Calculated properties

At the PBE+D3(BJ) level, HIKLi (P4mm) (-1.5% equibiaxial strain in (100)) shows a calculated band gap of 3.95 eV.

At the HSE06@PBE level, Cs2Li2O4Si (P-1) (-3.6% equibiaxial strain in (100)) shows a calculated band gap of 5.79 eV.

According to DFT (PBEsol), Mg2BVO6 (R3) (-4.5% uniaxial strain along [11-20], other dimensions held) has a calculated band gap of 2.96 eV.

According to DFT (PBEsol), AlN (P-6m2) has a volume of 9.0 Å³/atom. Experiment gives AlN (P63mc) a volume of 10.43 Å³/atom (diffraction).

At the PBE+D3(BJ) level, ordered MoS1.5Se0.5 (R3m) (under biaxial strain of -3% in the (0001) plane, other dimensions fixed) shows an energy relative to the unstrained cell of 29.66 meV/atom and a mean in-plane stress, positive in tension of -9.291 GPa.

According to r2SCAN meta-GGA, a sheet of Tl2S has a mean distance to the nearest neighbour of 2.912 Å, a height between the outermost atoms of 3.463 Å, a lattice constant a of 4.055 Å and a mean distance from the S site to its 6 nearest neighbours of 2.912 Å.

According to r2SCAN meta-GGA, O6Sr2TeV (R-3m) has a net magnetic moment of 0.00 μB/atom.

According to PBE+D3(BJ), AlGaIn2S6 (R3) has a hole mass (harmonic mean over directions) of 0.656 m_e.

At the DFT (PBEsol) level, B1 CrN (remark: not the ground state) shows a density of states within about 0.2 eV of the Fermi level of 1.263 states/eV per atom, a mean Fermi velocity of 2.165 10⁵ m/s, a spin polarisation near the Fermi level of 68.91 % and a largest spin moment on one atom of 2.198 μB. When CrN (Fm-3m) is measured, the ordered moment is 2.4 μB (for Cr, in the orthorhombic phase below the Néel point, by neutron diffraction).

According to r2SCAN meta-GGA, Al2CoO4 spinel has a hole mass (harmonic mean over directions) of 4.142 m_e and a largest spin moment on one atom of 2.524 μB. In the lab, it shows an ordered moment of 2.4 μB (spinel, powder, for Co, 1.6 K, zero-field 59Co NMR with measured hyperfine coupling).

At the r2SCAN meta-GGA level, hexagonal BaTiO3 (P63/mmc) (-2% uniaxial strain along [1-100]) shows an energy relative to the unstrained cell of 4.076 meV/atom and a uniaxial stress, positive in tension of -4.988 GPa.

At the PBE+D3(BJ) level, Sb2Te3 (R-3m) shows a formation energy of -0.13 eV/atom. Experimentally, it has a formation enthalpy of -56.5 kJ/mol (rhombohedral, 298 K).

At the MACE-MPA-0 (machine-learned potential) level, Fe3Pb (Fm-3m) (remark: without LO-TO splitting) shows a highest zone-center phonon frequency of 191 cm-1.

According to optB88-vdW, OSn (Pmn21) has a bulk modulus of 17 GPa. Measurements on OSn (P4/nmm) find a bulk modulus of 35 GPa (powder, energy-dispersive X-ray diffraction under pressure).

At the HSE06 hybrid DFT level, a sheet of MnFeP2Se6 shows a calculated band gap of 0.00 eV.

At the PBE0@PBE level, ordered Cd0.5Zn0.5S (P-4m2) shows a calculated smallest direct gap of 3.257 eV.